{"compound": "WTa5Ti2", "space_group": "#115", "method": "HSE06", "lowest zone-centre optic mode frequency (negative when imaginary) [cm⁻¹]": 48.14}
{"compound": "Nb8Ru3Cu5", "space_group": "#99", "method": "MACE-MPA-0 (machine-learned potential)", "remark": "without LO-TO splitting", "top zone-centre optical mode [cm⁻¹]": 197}
{"compound": "Ge2Sb4SeTe7", "space_group": "#6", "system": "[010], [001] shear strain component = +2.25%", "method": "HSE06", "calculated lowest direct band-gap energy E_dir [eV]": 0.388}
{"compound": "Cr3Si-type Nb3Pt", "system": "under biaxial strain of -2% in the (110) plane", "method": "r2SCAN", "volume [Å³ per atom]": 17, "experiment": "unstrained Nb3Pt (Pm-3n): volume 17.13 Å³/atom (diffraction)"}
{"compound": "Gd2HfN2S2", "space_group": "#139", "method": "PBEsol+SOC", "magnetic moment [μ_B/atom]": 2.0}
{"compound": "CdBr2", "space_group": "#122", "method": "DD-r²SCANH", "calculated E_g [eV]": 5.0, "experiment": "CdBr2 (R-3m): band gap 4.5 eV"}
{"compound": "NpCo2", "space_group": "#227", "system": "under biaxial strain of +1.5% in the (001) plane", "method": "r2SCAN", "magnetic moment [μ_B/atom]": 0.7}
{"compound": "Pd7Cu", "space_group": "#139", "method": "GFN1-xTB (tight binding)", "elastic constant C44 [GPa]": 31.52, "Poisson's ratio ν_H in the Hill approximation": 0.425, "polycrystalline P-wave velocity [km s⁻¹]": 3.937, "polycrystalline shear wave velocity [km s⁻¹]": 1.418, "Debye temperature from elastic wave velocities [K]": 192.6}
{"compound": "In2CAt2", "space_group": "#164", "method": "rSCAN", "calculated E_g [eV]": 0.0}
{"compound": "Fe8Co4PbGe3", "space_group": "#215", "method": "SevenNet-l3i5 (machine-learned potential)", "incompressibility [GPa]": 123}
{"compound": "In2Au2Sn", "space_group": "#156", "method": "PET-MAD-S 1.6 (machine-learned potential)", "remark": "without LO-TO splitting", "top zone-centre optical mode [cm⁻¹]": 131}
{"compound": "AgCuCdSiS4", "space_group": "#82", "method": "GAM", "calculated lowest direct band-gap energy E_dir [eV]": 1.154}
{"compound": "SrPbZn2Cl8", "space_group": "I-4", "method": "PET-OMat-S (machine-learned potential)", "incompressibility [GPa]": 33}
{"compound": "L12 VPd3", "method": "MACE-MPA-0 (machine-learned potential)", "remark": "without LO-TO splitting", "top zone-centre optical mode [cm⁻¹]": 213}
{"compound": "SrMg2P2O8", "space_group": "#147", "method": "MACE-MPA-0 (machine-learned potential)", "ΔE_f [eV atom⁻¹]": -2.9}
{"compound": "Co3Cu", "space_group": "#187", "system": "under biaxial strain of +1.6% in the (0001) plane", "method": "LDA", "magnetic moment [μ_B/atom]": 1.1}